r2SCAN meta-GGA predicts that AlB2-type UB2 (remark: the magnetic order is undecided) has a largest local moment of 1.02 μB, a spontaneous magnetization of 0.42 T, an absolute DOS spin polarization at EF of 20 % and an energy by which FM order is favored over the best competing order of 2 meV per magnetic atom.
r2SCAN meta-GGA gives NdPtPb (space group P-62m) a density of 12.60 g/cc, an energy relative to the most stable decomposition products of -57 meV atom⁻¹ and a density of states at the Fermi level of 0.34 per eV per atom.
r2SCAN meta-GGA gives Na2Mg3W5N10 (space group R3m) an atomic volume of 10 Å³/atom.
r2SCAN meta-GGA predicts that Ni6Rh3Sb7Te5 (space group P31m) has a formation energy of -0.3 eV/atom.
r2SCAN meta-GGA gives Fe2O3 (space group Pbca) an atomic volume of 10 Å³/atom. Measurements on Fe2O3 (R-3c) find a volume of 10.09 Å³/atom (diffraction).
r2SCAN meta-GGA gives the (201) face of ZrNiSi (space group Pnma) (non-spin-polarized) a vacuum work function of 3.8 eV.
r2SCAN meta-GGA gives La2CuO4 (space group Cmce) a formation energy of -2.8 eV/atom.
r2SCAN meta-GGA predicts that TiGe3O6 (space group R3) has a net spin moment of 0.0 μB/atom.